Calculated properties

AuO2 (gold dioxide) (Cmcm) ((001)-plane biaxial strain: +1.5%) was studied in DFT (LDA) (remark: doubtful: it relaxed to a cell whose proportions differ from the given one's by over 8%), where its average volume per atom equals 12 Å3/atom.

Within DFT-PBEsol, covellite CuS (P63/mmc) is found to have an average volume per atom of 16 Å3/atom. When it is measured, the volume is 17.04 Å³/atom (diffraction).

CdGaInTe4 (P222) was studied in PBEsol+D3(BJ), where its average volume per atom equals 31 Å3/atom.

rhombohedral AlBiO3 (R3c) was studied in DFT-PBEsol, where its average volume per atom equals 11 Å3/atom.

Within DFT-PBEsol, Hg4Sb (R-3m) is found to have an average volume per atom of 24 Å3/atom.

Heusler Co2FeGe (Fm-3m) was studied in DFT-PBEsol, where its average volume per atom equals 11 Å3/atom.

CaCdSn (P-62m) was studied in MACE-MPA-0 (machine-learned potential), where its average volume per atom equals 27 Å3/atom.

AlB3P4 (C2/m) was studied in PBE+D3(BJ), where its average volume per atom equals 16 Å3/atom.

Ge2MoSi2W (P4mm) was studied in PET-OMat-S (machine-learned potential), where its average volume per atom equals 14 Å3/atom.

Ni3Pd3Sn2 (Pm) was studied in PET-OMat-S (machine-learned potential), where its average volume per atom equals 15 Å3/atom.

Within DFT-PBE, C2NbSi (R3m) (Pm-type order, 50% pairs of dissimilar atoms) is found to have an average volume per atom of 12 Å3/atom.

ordered Cd0.5Zn0.5Se (Pmc21) was studied in Stillinger-Weber (force field), where its average volume per atom equals 25 Å3/atom.

Ti2W3Cu (C2) was studied in PET-OMAD-S (machine-learned potential), where its average volume per atom equals 15 Å3/atom.

ordered Cd0.5Zn0.5F2 (Cmmm) (-1% uniaxial strain parallel to [100]) was studied in AM05, where its average volume per atom equals 13 Å3/atom.

Within PET-OMat-S (machine-learned potential), Ti2PdNiSi4 (Pm) (+3.6% uniaxial strain along [001]) is found to have an average volume per atom of 14 Å3/atom.

P3Sb (Pm) was studied in PET-OMat-S (machine-learned potential) (remark: doubtful: it relaxed to a cell whose proportions differ from the given one's by over 8%), where its average volume per atom equals 22 Å3/atom.

AsMnSbV (P3m1) was studied in DFT-PBEsol, where its average volume per atom equals 17 Å3/atom.

MoP4TaV2 (P-6m2) ((0001)-plane biaxial strain: -2%) was studied in PET-MAD-S 1.6 (machine-learned potential), where its average volume per atom equals 14 Å3/atom.

Within DFT-PBE, ScPO4 (scandium(III) phosphate) (P3121) (under 15 GPa) is found to have an average volume per atom of 10 Å3/atom. Experimentally, ScPO4 (I41/amd) at ambient pressure has a volume of 10.50 Å³/atom (diffraction).

GeSi3TaTi (C2) (under 6 GPa) was studied in PET-OMat-S (machine-learned potential), where its average volume per atom equals 14 Å3/atom.

rutile SnO2 (P42/mnm) was studied in RPBE, where its average volume per atom equals 13 Å3/atom. Experiment gives SnO2 (P42/mnm) a volume of 11.91 Å³/atom (diffraction).

Co2PdPt (Pmmm) ((001)-plane biaxial strain: -1.5%) was studied in EAM (force field), where its average volume per atom equals 13 Å3/atom.

As2Cl2TaW (P-6m2) (under 8 GPa) was studied in PBE+D3(BJ), where its average volume per atom equals 17 Å3/atom.

La4AgAuCu2Se8 (P2) (-1.5% uniaxial strain along [010]) was studied in PET-OMat-S (machine-learned potential), where its average volume per atom equals 25 Å3/atom.

Within DFT-PBE, ZrNbN2 (P-6m2) (+1.5% biaxial strain in the (0001) plane) is found to have an average volume per atom of 12 Å3/atom.

Within DFT (LDA), Cu2In (P6/mmm) is found to have an average volume per atom of 14 Å3/atom.

MoPtS4 (P-3m1) was studied in GFN1-xTB (tight binding) (remark: doubtful: it relaxed to a cell whose proportions differ from the given one's by over 8%), where its average volume per atom equals 17 Å3/atom.

Within PBE+D3(BJ), S2Se2SnZr (Cm) ((100)-plane biaxial strain: -2.4%) is found to have an average volume per atom of 23 Å3/atom.

Within DFT-PBE, ordered Sc0.5In0.5N (R-3m) is found to have an average volume per atom of 12 Å3/atom.

Within DFT-PBE, MnP-type iron monoarsenide is found to have an average volume per atom of 14 Å3/atom. Experiment gives it a volume of 13.81 Å³/atom (diffraction).

Bi3Sr (Pm-3m) was studied in MACE-MPA-0 (machine-learned potential), where its average volume per atom equals 33 Å3/atom.

Within DFT-PBEsol, Na2PF (P3) is found to have an average volume per atom of 19 Å3/atom.